Computed values

1. Ag2TlAlS4 in I-4, substitutional Pb on the Ag site (PbAg) (site 1 of 2), 1 of 8 replaced: DFT (PBEsol) calculated largest gap near E_F 0.576 eV, calculated E_LUMO − E_HOMO 0.000 eV
2. cation-ordered rock-salt Li3NbO4, substitutional P on the O site (PO) (next to 5 Li and 1 Nb), 1 of 16 replaced: DFT (PBEsol) (remark: doubtful) calculated largest gap near E_F 1.323 eV
3. Na2ScO6I in R-3, Br substituting for I, 1 in 4: HISS calculated largest gap near E_F 4.315 eV, calculated E_LUMO − E_HOMO 4.315 eV
4. Be2Zn3SSe4 in Cm: GW (G₀W₀@PBE) calculated largest gap near E_F 3.406 eV, calculated E_LUMO − E_HOMO 3.406 eV
5. MgC2O4 in P2_1/c: DD-r2SCANH calculated largest gap near E_F 7.260 eV, calculated E_LUMO − E_HOMO 7.260 eV
6. CdCo2F6 in P-31m: HSE12s calculated largest gap near E_F 4.822 eV, calculated E_LUMO − E_HOMO 4.822 eV, maximum local spin moment 2.809 Bohr magnetons
7. CsBrF6 in R-3m: HSEsol calculated largest gap near E_F 4.975 eV, calculated E_LUMO − E_HOMO 4.975 eV
8. ordered Mg0.25Cd0.25Zn0.5Te in Pm, neutral missing Zn atom (VZn) (site 1 of 2), supercell of 32 atoms: DFT-LDA (remark: doubtful: the moment doesn't fit the electron count, so bands are partly filled on this k-mesh) calculated largest gap near E_F 1.072 eV, calculated E_LUMO − E_HOMO 0.000 eV
9. pyrite-type GeN2, substitutional Nb on the Ge site (NbGe), 1 of 16 replaced: HISS (remark: doubtful) calculated largest gap near E_F 2.438 eV
10. Rb2MnHgCl6 in R-3, neutral missing Cl atom (VCl), supercell of 30 atoms: HSE06 hybrid DFT (remark: not the ground state) calculated largest gap near E_F 1.119 eV, calculated E_LUMO − E_HOMO 1.050 eV, total spin moment per cell 14 Bohr magnetons, maximum local spin moment 4.537 Bohr magnetons
11. ZrSe3 in P2_1/m, substitutional Ni on the Se site (NiSe) (site 2 of 3), 1 of 24 replaced: HSE06 hybrid DFT calculated largest gap near E_F 0.837 eV, calculated E_LUMO − E_HOMO 0.837 eV; vs measured: undoped ZrSe3 (ZrSe3 type, P21/m): optical gap = 1.2 eV (optical absorption)
12. NaCN4H3O in Pmma, P substituting for C, 1 in 4: DFT-LDA (remark: doubtful) calculated largest gap near E_F 1.949 eV
13. CsH4AlO2F4 in C2/c, neutral missing H atom (VH) (site 2 of 2), supercell of 24 atoms: HSE12 calculated largest gap near E_F 4.620 eV, calculated E_LUMO − E_HOMO 4.423 eV, total spin moment per cell 1 Bohr magnetons
14. Na4MgGe2Se6 in C2, Li substituting for Na (site 4 of 4), 1 in 8: evGW0@r2SCAN calculated largest gap near E_F 3.716 eV, calculated E_LUMO − E_HOMO 3.716 eV; vs measured: undoped Na4MgGe2Se6 (C2): band gap = 2.53 eV (UV-vis-NIR diffuse reflectance)
15. HgZn5S3Se3 in Pmm2: HSEsol+SOC calculated largest gap near E_F 1.678 eV, calculated E_LUMO − E_HOMO 1.678 eV
16. ordered Cd0.8Hg0.2S0.4Se0.6 in Cm, neutral native Se interstitial (Se_{i}), supercell of 30 atoms: HSE06 hybrid DFT calculated largest gap near E_F 1.371 eV, calculated E_LUMO − E_HOMO 1.371 eV